With DFT-PBE, we obtain for Pd$_2$Ni$_2$GeSi$_3$ in Pm (-0.5% isotropic strain within the (001) plane) a lattice constant a of 5.453 Å, a lattice constant b of 3.433 Å, a lattice constant c of 5.996 Å, a density of 7.207 g/cm³, a mean distance to the nearest neighbour of 2.357 Å and a shortest distance from Ge to its first shell of neighbours of 2.419 Å.
With DFT-r2SCAN, we obtain for ScAu$_2$FeO$_4$ in P-3m1 (remark: not the ground state; doubtful: the gap is so narrow that the bands may be crossed or inverted) a computed band gap of 0.11 eV.
With HSE06+D3(BJ)-ATM, we obtain for K$_2$AgLuCl$_6$ in Fm-3m a computed smallest direct gap of 5.474 eV.
Calculations on Sc3CoBC3 in Cm with revTPSS (remark: doubtful: it includes the strain energy of another functional's geometry) yield an energy of formation of -0.54 eV per atom.
Calculations on HfPtSe$_4$ in C2/m (-1% isotropic strain within the (100) plane) with rev-vdW-DF2 yield a volume of 23.2 Å³ per atom.
With DFT-PBE, we obtain for a sheet of Ga2SeS (remark: without LO-TO splitting) a top optical phonon of 333 cm⁻¹.
With DFT-PBE, we obtain for Sc$_2$InAl$_3$N$_6$ in Amm2 (-1% isotropic strain within the (001) plane) a lattice constant a of 4.348 Å, a lattice constant b of 4.352 Å, a lattice constant c of 13.04 Å, a density of 4.978 g/cm³, a mean distance to the nearest neighbour of 2.069 Å and a strain normal to the (001) plane of 0.913 %.
With SevenNet-0 (machine-learned potential), we obtain for TiNiSi in P-62m a lowest optical phonon at the zone centre (negative if imaginary) of 129.0 cm⁻¹.
With DFT-HSE06, we obtain for HfSnS$_2$Se$_2$ in P2/m ((100) biaxial strain, ε$_∥$ = +3%, ε$_⊥$ = 0) a computed band gap of 0.00 eV.
With DFT-PBE, we obtain for Al2Te3 in R3 a mean electron mass of 0.16 electron masses.
With TPSS, we obtain for Ru$_3$Ni in Immm (pressurized to 4.5 GPa) a computed band gap of 0.00 eV.
With HSEsol, we obtain for H$_2$YGaO$_4$ in Pm (-2% isotropic strain within the (001) plane) a computed smallest direct gap of 5.022 eV.
With DFT-HSE06, we obtain for Sc$_3$GaN$_4$ in P4/mmm a computed smallest direct gap of 1.237 eV.
With r2SCAN+D3(BJ), we obtain for Nb$_2$WMoS$_8$ in Pmm2 (+2% isotropic strain within the (010) plane) a lattice constant a of 3.325 Å, a lattice constant b of 12.12 Å, a lattice constant c of 5.762 Å, a density of 5.163 g/cm³, a mean distance to the nearest neighbour of 2.430 Å and a shortest distance from W to its first shell of neighbours of 2.414 Å.
With revPBE, we obtain for V$_2$TaNbSe$_8$ in C2/m (remark: doubtful: it includes the strain energy of another functional's geometry) an energy of formation of -0.48 eV per atom.
With DFT (LDA), we obtain for MgPb$_2$Zn$_3$Se$_6$ in P31m a mean electron mass of 0.38 electron masses.
Calculations on Li$_4$Cl$_3$Br in C2/m with DFT-r2SCAN (remark: doubtful) yield a hole mass (harmonic mean over directions) of 1.071 m_e.
Calculations on BiFeO$_3$ in R3c (pressurized to 5 GPa) with CHGNet 0.3.0 (machine-learned potential) yield a shear modulus (Hill average) of 44.00 GPa, a Young's modulus (Hill average) of 115.4 GPa, a Poisson's ratio (Hill average) of 0.312, a longitudinal speed of sound in a polycrystal of 4.329 km/s, a transverse speed of sound in a polycrystal of 2.265 km/s and an elastic Debye temperature of 328.4 K.
With DFT-r2SCAN, we obtain for Hf2TiO6 in I4/mmm (at 4 GPa) a lattice constant a of 3.494 Å, a lattice constant c of 14.82 Å, a density of 9.194 g/cm³, a mean distance to the nearest neighbour of 2.131 Å and a mean distance from the Ti site to its 8 nearest neighbours of 2.113 Å.
Calculations on matlockite (PbFCl) (-3% isotropic strain within the (100) plane) with DFT-PBEsol (remark: without LO-TO splitting) yield a top optical phonon of 298 cm⁻¹.
With GFN1-xTB (tight binding), we obtain for zincblende SiGe ((110) biaxial strain, ε$_∥$ = +2.4%, ε$_⊥$ = 0) a lowest optical phonon at the zone centre (negative if imaginary) of 294.6 cm⁻¹.
Calculations on Li$_2$HfWO$_6$ in C2 with PET-OMat-S (machine-learned potential) yield a volume of 12.6 Å³ per atom.
With DFT-PBEsol, we obtain for inverse perovskite Ca$_3$PbO (under uniaxial strain of -1% in the [110] direction) a volume of 21.9 Å³ per atom. Experiment gives unstrained Ca3PbO (Pm-3m) a volume of 22.77 Å³/atom (diffraction).
Calculations on TiRuIrAl in P4mm (pressurized to 9 GPa) with PET-OMat-S+D3(BJ) (machine-learned potential) (remark: without LO-TO splitting) yield a top optical phonon of 440 cm⁻¹.